First-principles data

- SrCdGa3 in I-4m2: r²SCAN+rVV10 net magnetization 0.00 μB per atom
- S2Se3Y4 in C2/m, (101) surface plane: r2SCAN meta-GGA E_surf 0.54 J/m^2
- BaGe2Pd in Pmmn: r²SCAN+rVV10 B0 62 GPa
- CaLa5S8 in I-4: r²SCAN+rVV10, for its lowest face surface energy 0.87 J/m^2, WF 2.46 eV
- Sc8SnSb5 in I-4: r²SCAN+rVV10 theoretical density 5.51 g/cm^3, E_compound − E_competing phases 19 meV per atom, E_coh 4.65 eV/atom, density of states at the Fermi level 0.46 per eV per atom
- copper zinc tin sulphide (Cu2ZnSnS4) in Pmn2_1: r²SCAN+rVV10 formation energy from the elements -0.57 eV/atom; vs lab value: Cu2ZnSnS4 (I-4): formation enthalpy = -0.606 eV per atom (at 298 K, by reaction calorimetry from simple sulphides)
- NaTlNiF6 in P-31c: HSE06 hybrid DFT calculated Eg (direct) 4.06 eV, theoretical density 5.16 g/cm^3, E_compound − E_competing phases 15 meV per atom
- Fe4O9Ti2 in Cc: r²SCAN+U theoretical density 4.92 g/cm^3, E_compound − E_competing phases 27 meV per atom